{"compound": "tetragonal B2NP", "space_group": "P-4m2", "system": "+1% uniaxial strain along [001], other dimensions held", "method": "r2SCAN", "strain energy Es [meV per atom]": 1.296, "uniaxial tensile stress (negative in compression) [GPa]": 5.169}
{"compound": "tetragonal rutile stannic oxide", "system": "-3% biaxial strain in the (001) plane", "method": "PBEsol+D3", "calculated smallest valence-to-conduction band gap at the same k-point [eV]": 0.676, "experiment": "unstrained SnO2 (rutile, P42/mnm): band gap = 3.6 eV (single crystal)"}
{"compound": "L12 TiPd3", "method": "PBEsol", "remark": "doubtful", "electron-phonon coupling parameter": 0.067}
{"compound": "Ru2GeSi", "space_group": "Fm-3m", "method": "PBEsol", "incompressibility [GPa]": 259}
{"compound": "Cu3Au-type AuAg3", "method": "r2SCAN", "remark": "doubtful", "mean Fermi speed [10⁵ m/s]": 11.34}
{"compound": "Nowotny–Juza lithium zinc nitride", "system": "at 15 GPa", "method": "GW (G₀W₀@PBEsol)", "calculated smallest valence-to-conduction band gap at the same k-point [eV]": 2.170, "experiment": "LiZnN (F-43m) at ambient pressure: band gap = 1.98 eV (photoacoustic spectroscopy)"}
{"compound": "alpha-germanium monotelluride", "system": "+2% biaxial strain in the (0001) plane, other dimensions held", "method": "MACE-MPA-0 (machine-learned potential)", "strain energy Es [meV per atom]": 6.508, "average in-plane normal stress (+ tensile, − compressive) [GPa]": 1.765}
{"compound": "anatase titania", "method": "PBE", "calculated bandgap energy [eV]": 2.12, "experiment": "band gap = 3.2 eV (anatase, bulk)"}
{"compound": "cubic cadmium(II) telluride", "method": "PBEsol", "G_Hill [GPa]": 14.06, "Young's modulus (Voigt–Reuss–Hill average) [GPa]": 37.90, "C11 [GPa]": 52.73, "C12 [GPa]": 35.74, "C44 [GPa]": 19.72, "experiment": "shear modulus = 14.2 GPa, Young's modulus = 38.1 GPa (literature aggregate value), C11 = 53.8 GPa (293 K), C12 = 37.4 GPa (293 K), C44 = 19.94 GPa (zincblende, 298 K)"}
{"compound": "trigonal AlBNP", "space_group": "P3m1", "system": "-0.5% uniaxial strain along [11-20]", "method": "PBEsol on HSE06 bands + spin-orbit coupling", "electron mobility averaged over all directions at 300 K [cm²/(V s)]": 356.4, "μe along the stress axis at 300 K [cm²/(V s)]": 290.5, "mean transverse electron mobility (⊥ to the loading axis, 300 K) [cm²/(V s)]": 389.4, "hole mobility μh at 300 K (averaged over directions) [cm²/(V s)]": 226.1, "μh along the stress axis at 300 K [cm²/(V s)]": 418.3, "average μh normal to the stress axis at 300 K [cm²/(V s)]": 130.0}
{"compound": "tetragonal lead(II) tungstate", "method": "PBEsol", "average volume per atom [Å3/atom]": 14.8, "experiment": "volume = 15.04 Å³/atom (290 K, diffraction)"}
{"compound": "ScNi2", "space_group": "Fd-3m", "method": "r2SCAN", "remark": "doubtful: it includes the strain energy of another functional's geometry", "formation energy from the elements [eV atom⁻¹]": -0.49, "experiment": "formation enthalpy = -129 kJ/mol (give or take 0.024, by direct synthesis calorimetry)"}
{"compound": "hexagonal BN (boron nitride)", "space_group": "P6_3/mmc", "method": "GW (G₀W₀@PBE)", "calculated smallest valence-to-conduction band gap at the same k-point [eV]": 5.993, "experiment": "BN (hexagonal (h-BN), P63/mmc): smallest direct gap = 6.45 eV (film, doped, 300 K, photocurrent excitation spectroscopy)"}
{"compound": "TiPtAl2", "space_group": "P3m1", "method": "PET-MAD-S 1.6 (machine-learned potential)", "incompressibility [GPa]": 126}
{"compound": "cubic BeTe (beryllium telluride)", "space_group": "F-43m", "system": "+2.4% biaxial strain in the (110) plane", "method": "HSEsol", "calculated smallest valence-to-conduction band gap at the same k-point [eV]": 3.970, "experiment": "unstrained BeTe (zinc blende, F-43m): smallest direct gap = 4.1 eV (300 K, optical reflection)"}
{"compound": "rhombohedral NaBiS2 (sodium bismuth disulfide)", "space_group": "R-3m", "method": "HSE06@PBE", "calculated bandgap energy [eV]": 2.13, "experiment": "NaBiS2 (alloy, Fm-3m): band gap = 1.4 eV (nanostructure, optical absorption)"}